Calculated properties

Ti$_{3}$Ir (#71) | r2SCAN meta-GGA | volume 15.6 Å^3/atom [observed: Ti3Ir (Pm-3n): volume = 15.71 Å³/atom (diffraction)]
BaAlSiF (#129) | DFT-LDA | volume 20.6 Å^3/atom
Zr3Ta5N8 (Amm2) | MACE-MPA-0 (machine-learned potential) | volume 11.2 Å^3/atom
CoNi3 (I4/mmm) | MACE-MPA-0 (machine-learned potential) | volume 11.0 Å^3/atom
3R-MoSe$_{2}$, -1% strain applied along the [0001] axis | r2SCAN+D3(BJ) | volume 20.3 Å^3/atom
CaPbTe$_{2}$ (#123) | r2SCAN meta-GGA | volume 33.9 Å^3/atom
Co$_{2}$AgAl$_{4}$ (#166), spin polarisation off | DFT (PBEsol) | volume 13.7 Å^3/atom
CaMnF$_{6}$ (#225) | SevenNet-0 (machine-learned potential) | volume 17.4 Å^3/atom
GeBr$_{4}$ (#121) | HSE06+D3 | volume 39.0 Å^3/atom [observed: GeBr4 (P21/c): volume = 34.68 Å³/atom (93 K, diffraction)]
Cs$_{2}$PtIClBr$_{2}$ (#6) | DFT (PBEsol) | volume 40.7 Å^3/atom
CO$_{2}$ (#136), under 2 GPa | r2SCAN+D4 | volume 12.0 Å^3/atom [observed: CO2 (Pa-3) at ambient pressure: volume = 14.82 Å³/atom (150 K, diffraction)]
W$_{3}$Si$_{2}$ (#127) | optB88-vdW | volume 14.6 Å^3/atom
AuPd$_{2}$NiSn$_{2}$ (#156) | PET-OMat-S (machine-learned potential) | volume 17.1 Å^3/atom
TaNi$_{2}$B$_{4}$ (#71), under 4.5 GPa | HSE03 | volume 8.4 Å^3/atom
C$_{4}$H$_{8}$N$_{3}$O$_{4}$P (#1) | r2SCAN+D3(BJ) | volume 9.3 Å^3/atom [observed: volume = 9.61 Å³/atom (293 K, diffraction)]
Ca$_{2}$AuCu$_{4}$As$_{3}$ (#115) | r2SCAN meta-GGA | volume 17.7 Å^3/atom
cubic SrTiO$_{3}$ (#221) | DFT (PBEsol) | volume 11.8 Å^3/atom [observed: volume = 11.85 Å³/atom (diffraction)]
La$_{3}$Rh$_{4}$Sn$_{4}$ (#71) | PET-OMAD-S (machine-learned potential) (remark: doubtful: it relaxed to a cell whose proportions differ from the given one's by over 8%) | volume 22.6 Å^3/atom
MgGeTeO$_{6}$ (#149) | DFT (PBEsol) | volume 10.9 Å^3/atom
Y$_{2}$Ni$_{4}$AlSi$_{3}$ (#115), +1.6% isotropic strain within the (001) plane | PET-OMat-S (machine-learned potential) | volume 15.4 Å^3/atom
NbS$_{2}$ (#166) | GFN1-xTB (tight binding) | volume 16.1 Å^3/atom
MgCdScN (#160) | PET-OMAD-S (machine-learned potential) | volume 16.9 Å^3/atom
Pb$_{3}$SnSe$_{3}$Te (#38), -1% isotropic strain within the (001) plane | WC | volume 29.3 Å^3/atom
RbCl$_{2}$ (#139) | DFT (PBEsol) | volume 34.1 Å^3/atom